Calculated properties

At the r2SCAN meta-GGA level, Tl substituting for In in SrPt4In in F-43m (1 in 4) shows a lattice parameter a of 7.704 angstrom, a mean distance between the dopant and its 16 nearest neighbours of 3.248 angstrom and a volume change per atom of 0.443 %.
According to r2SCAN meta-GGA, a zirconium-on-tungsten substitution in hexagonal WRh3 in #194 (1 in 6) has a lattice parameter a of 5.482 angstrom, a lattice constant c of 4.368 angstrom, a mean distance between the dopant and its 12 nearest neighbours of 2.760 angstrom and a volume change per atom of 1.215 %.
According to HSE06 hybrid DFT, In substituting for Mg in bridgmanite (MgSiO3) in Pnma (1 in 8) has a lattice parameter a of 4.957 angstrom, a unit-cell edge length b of 6.951 angstrom, a lattice constant c of 4.834 angstrom, a mean distance between the dopant and its 8 nearest neighbours of 2.362 angstrom and a volume change per atom of 3.030 %.
According to r2SCAN meta-GGA, a tin-on-gallium substitution in trigonal GaGeO3 in #162 (16.7% Sn) has a lattice parameter a of 5.039 angstrom, a lattice constant c of 5.987 angstrom, a mean distance between the dopant and its 6 nearest neighbours of 2.068 angstrom and a volume change per atom of 5.262 %.
According to r2SCAN meta-GGA, TaNbMoP3 in Amm2 has a lattice parameter a of 3.268 angstrom, a unit-cell edge length b of 3.289 angstrom, a lattice constant c of 17.18 angstrom, a ρ_calc of 8.321 g/cm^3, an average nearest-neighbor distance of 2.501 angstrom and a shortest interatomic distance of 2.482 angstrom.
At the r2SCAN meta-GGA level, orthorhombic La2AuCu4Si3 in #21 shows a lattice parameter a of 5.954 angstrom, a unit-cell edge length b of 5.981 angstrom and a lattice constant c of 9.922 angstrom.
At the r2SCAN meta-GGA level, a cadmium-on-nickel substitution in rhombohedral Ba3NiO4 in #167 (1 in 4) shows a lattice parameter a of 7.914 angstrom, a lattice constant c of 16.59 angstrom, a mean distance between the dopant and its 3 nearest neighbours of 2.068 angstrom and a volume change per atom of 1.733 %.
According to r2SCAN meta-GGA, Ir substituting for Rh in V6RhPt in Pm-3 (1 in 4) has a lattice parameter a of 4.766 angstrom, a mean distance between the dopant and its 12 nearest neighbours of 2.657 angstrom and a volume change per atom of 0.066 %.
At the r2SCAN meta-GGA level, Ba substituting for Rb in RbF2 in I4/mmm (1 in 8) shows a lattice parameter a of 3.850 angstrom, a lattice constant c of 7.474 angstrom, a mean distance between the dopant and its 10 nearest neighbours of 2.725 angstrom and a volume change per atom of -1.259 %.
At the r2SCAN meta-GGA level, a tin-on-tungsten substitution (site 1 of 3) in monoclinic W2N3 in #8 (1 in 12) shows a lattice parameter a of 5.059 angstrom, a unit-cell edge length b of 8.658 angstrom, a lattice constant c of 5.337 angstrom, a mean distance between the dopant and its 6 nearest neighbours of 2.169 angstrom and a volume change per atom of 1.999 %.
At the r2SCAN meta-GGA level, a nitrogen-on-oxygen substitution (next to 2 Ta) in trigonal Sr3Ta2TiO9 in #164 (3.7% N) shows a lattice parameter a of 5.648 angstrom, a lattice constant c of 6.923 angstrom, a mean distance between the dopant and its 2 nearest neighbours of 1.968 angstrom and a volume change per atom of -0.027 %.
According to r2SCAN meta-GGA, an arsenic-on-sulfur substitution (next to 1 Mo and 2 Nb) in a sheet of NbMoS2Se2 (1 in 12) has a lattice parameter a of 3.346 angstrom, a unit-cell edge length b of 5.812 angstrom, an out-of-plane distance between the outermost atoms of 3.457 angstrom, a mean distance between the dopant and its 3 nearest neighbours of 2.557 angstrom and an areal strain based on area per atom of 0.037 %.
At the r2SCAN meta-GGA level, tetragonal TiWRu3Co3 in #115 shows a lattice parameter a of 3.711 angstrom, a lattice constant c of 7.389 angstrom, a ρ_calc of 11.61 g/cm^3, an average nearest-neighbor distance of 2.578 angstrom and an average nearest-neighbor distance around Co (CN = 12) of 2.609 angstrom.
According to r2SCAN meta-GGA, a lead-on-germanium substitution (site 2 of 2) in monoclinic SnGeTe2 in #6 (1 in 8) has a lattice parameter a of 4.560 angstrom, a unit-cell edge length b of 4.365 angstrom, a lattice constant c of 12.64 angstrom, a mean distance between the dopant and its 6 nearest neighbours of 3.262 angstrom and a volume change per atom of 1.350 %.
At the r2SCAN meta-GGA level, orthorhombic BaLaAgS3 in #63 shows a lattice parameter a of 4.258 angstrom, a unit-cell edge length b of 13.80 angstrom and a lattice constant c of 10.79 angstrom.
At the r2SCAN meta-GGA level, Nb substituting for Ta in Ba3Ta2O7 in I4/mmm (25% Nb) shows a lattice parameter a of 4.087 angstrom, a lattice constant c of 21.67 angstrom, a mean distance between the dopant and its 6 nearest neighbours of 2.080 angstrom and a volume change per atom of 0.306 %.
According to r2SCAN meta-GGA, a gallium-on-manganese substitution in tetragonal RbK2Mn2F7 in #139 (1 in 4) (remark: not the ground state) has a lattice parameter a of 4.206 angstrom and a volume change per atom of 1.002 %.
According to r2SCAN meta-GGA, Cl substituting for Te in ScPd5Te in P4/mmm (1 in 4) has a lattice parameter a of 4.038 angstrom, a lattice constant c of 7.438 angstrom, a mean distance between the dopant and its 8 nearest neighbours of 2.716 angstrom and a volume change per atom of -0.629 %.
At the HSE06 hybrid DFT level, KPO2F2 in Pnma shows a lattice parameter a of 8.126 angstrom, a unit-cell edge length b of 6.201 angstrom and a lattice constant c of 7.846 angstrom. As measured, it has a = 8.039, b = 6.205, c = 7.635 Å (diffraction, on the paper's own axes).
According to r2SCAN meta-GGA, As substituting for S (5-fold site) in Y2S3 in Pnma (4.17% As) has a lattice parameter a of 10.66 angstrom, a unit-cell edge length b of 3.884 angstrom, a lattice constant c of 10.54 angstrom, a mean distance between the dopant and its 5 nearest neighbours of 2.899 angstrom and a volume change per atom of 0.750 %.
According to HSE06 hybrid DFT, monoclinic Mg2C3 in #12 has a lattice parameter a of 4.782 angstrom, a unit-cell edge length b of 4.665 angstrom, a lattice constant c of 5.010 angstrom and a β angle of the conventional unit cell of 104.5 degrees. In the lab, Mg2C3 (C2/m) shows a = 4.831, b = 4.7 Å (synchrotron powder X-ray diffraction, on the paper's own axes).
According to HSE06 hybrid DFT, trigonal GaSiO3 in #162 has a lattice parameter a of 4.653 angstrom, a lattice constant c of 6.105 angstrom, a ρ_calc of 4.230 g/cm^3, an average nearest-neighbor distance of 1.800 angstrom and a shortest interatomic distance of 1.773 angstrom.
At the DFT (PBEsol) level, Cd substituting for Mg in MgIn2 in C2/c (1 in 8) shows a lattice parameter a of 6.421 angstrom, a unit-cell edge length b of 6.411 angstrom, a lattice constant c of 14.09 angstrom, a mean distance between the dopant and its 12 nearest neighbours of 3.214 angstrom and a volume change per atom of 0.229 %.
At the r2SCAN meta-GGA level, tetragonal Sr5MgIn4 in #123 shows a lattice parameter a of 4.112 angstrom, a lattice constant c of 20.13 angstrom, a ρ_calc of 4.496 g/cm^3, an average nearest-neighbor distance of 3.521 angstrom and a shortest interatomic distance of 3.505 angstrom.
At the r2SCAN+rVV10 level, triclinic NiF4 in #2 shows a lattice parameter a of 3.048 angstrom, a unit-cell edge length b of 3.050 angstrom and a lattice constant c of 7.709 angstrom.
According to DFT (PBEsol), a thin film exposing the (001) face of NiFe2Se4 (about 10 Å thick) has a lattice parameter a of 3.473 angstrom, a unit-cell edge length b of 12.05 angstrom, an average nearest-neighbor distance of 2.304 angstrom and an out-of-plane distance between the outermost atoms of 9.958 angstrom.
At the r2SCAN meta-GGA level, triclinic Ga7As5Sb2 in #1 shows a lattice parameter a of 4.105 angstrom, a unit-cell edge length b of 7.104 angstrom and a lattice constant c of 12.29 angstrom.
According to r2SCAN meta-GGA, a sulfur-on-oxygen substitution (4-fold site) in tetragonal Ti3O4 in #139 (1 in 20) has a lattice parameter a of 4.154 angstrom, a lattice constant c of 8.341 angstrom, a mean distance between the dopant and its 4 nearest neighbours of 2.290 angstrom and a volume change per atom of 3.740 %.
At the r2SCAN meta-GGA level, tetragonal TaW2Mo3 in #123 shows a lattice parameter a of 3.175 angstrom and a lattice constant c of 9.555 angstrom.
At the HSE06 hybrid DFT level, CsTlF2 in C2/m shows a lattice parameter a of 13.43 angstrom, a unit-cell edge length b of 5.621 angstrom, a lattice constant c of 6.276 angstrom, a ρ_calc of 5.906 g/cm^3, an average nearest-neighbor distance of 2.538 angstrom and a β angle of the conventional unit cell of 117.0 degrees.
According to r2SCAN meta-GGA, monoclinic InAl4P3Sb2 in #8 has a lattice parameter a of 13.54 angstrom, a unit-cell edge length b of 4.129 angstrom and a lattice constant c of 10.09 angstrom.
At the rVV10 level, monoclinic FeZrBr6 in #12 shows a lattice parameter a of 6.603 angstrom, a unit-cell edge length b of 11.44 angstrom and a lattice constant c of 6.233 angstrom.